Simulation summary

compound & space group & method & V/N [A^3/atom] & measured \\
\hline
Ni₂NdP₂ & No. 139 & r2SCAN meta-GGA & 14.8 & - \\
AgPt(SO4)2 & C2/m & r2SCAN meta-GGA & 13.1 & - \\
NiRh2Se4 & Fd-3m & r2SCAN meta-GGA & 18.7 & NiRh2Se4 (C2/m): volume = 17.75 Å³/atom (diffraction) \\
GaZnIr₂Co₂Ti₂ & No. 115 & r2SCAN meta-GGA & 13.4 & - \\
AgRb₂Br₂Cl₂ & No. 25 & r²SCAN+rVV10 & 34.5 & - \\
SnZn₂Ba₂Ge & No. 187 & r2SCAN meta-GGA & 29.7 & - \\
Bi₃Se₄ & No. 166 & r²SCAN+rVV10 & 29.1 & volume = 29.67 Å³/atom (diffraction) \\
La₅Ge₃S & No. 193 & r2SCAN meta-GGA & 28.5 & - \\
InPtF₆ & No. 2 & r2SCAN meta-GGA & 13.9 & - \\
ZrCuLa₂O₆ & No. 11 & r²SCAN+U & 13.3 & - \\
NaC2O2 & P21/c & r2SCAN meta-GGA & 12.1 & - \\
Ta₃Ti₃Sb₂ & No. 155 & r2SCAN meta-GGA & 17.9 & - \\
C₈H₉IO₂ & No. 36 & r²SCAN+rVV10 & 10.7 & volume = 11.51 Å³/atom (296 K, diffraction) \\
Pd₂IrCa₈ & No. 12 & r2SCAN meta-GGA & 28.4 & - \\
Ga₂Ir₄Sr₃ & No. 12 & r2SCAN meta-GGA & 22.7 & - \\
NpMnCuS₄ & No. 74 & r2SCAN meta-GGA & 20.6 & - \\